Simulation summary

Calculations on TaMoN2 (P-6m2) with r2SCAN meta-GGA yield a calculated band-gap energy of 0.00 eV.

Calculations on NaLi3Zr2N4 (P-3m1) with HSE06 hybrid DFT yield a calculated band-gap energy of 2.63 eV.

Calculations on K2S2O3 (Pnma) with HSE06 hybrid DFT yield a calculated band-gap energy of 5.44 eV.

Calculations on RbAsS2 (C2/c) with r2SCAN+rVV10 yield a calculated band-gap energy of 2.04 eV.

With r2SCAN meta-GGA, we obtain for NiSi2AsP2 (Imm2) a calculated band-gap energy of 0.00 eV.

With HSE06 hybrid DFT, we obtain for NaAlTe2 (I4/mcm) a calculated band-gap energy of 2.02 eV.

Calculations on AcAgSb2 (Imm2) with r2SCAN meta-GGA yield a calculated band-gap energy of 0.00 eV.

With r2SCAN meta-GGA, we obtain for TaRe2 (P-3m1) a calculated band-gap energy of 0.00 eV.

With r2SCAN meta-GGA, we obtain for CsBaLuF6 (R3) a calculated band-gap energy of 6.32 eV.

Calculations on rubidium tetrachlorozincate (Rb2ZnCl4) (Pnma) with HSE06 hybrid DFT yield a calculated band-gap energy of 5.98 eV.

With HSE06 hybrid DFT, we obtain for NaMn2SbSe (I4mm) a calculated band-gap energy of 1.13 eV.

With HSE06 hybrid DFT, we obtain for LuOAt (C2/m) a calculated band-gap energy of 3.25 eV.

With r2SCAN meta-GGA, we obtain for Cs3Nb(O2)4 (I-42m) a calculated band-gap energy of 3.38 eV.

Calculations on Li2TiTeO6 (R3) with HSE06 hybrid DFT yield a calculated band-gap energy of 4.10 eV. When Li2TiTeO6 (Pnn2) is measured, the band gap is 3.67 eV.

Calculations on KTaTe2 (P-6m2) with DD-r2SCANH with spin-orbit coupling yield a calculated band-gap energy of 0.83 eV.

Calculations on KLiCdTe2 (P3m1) with r2SCAN+rVV10 yield a calculated band-gap energy of 1.40 eV.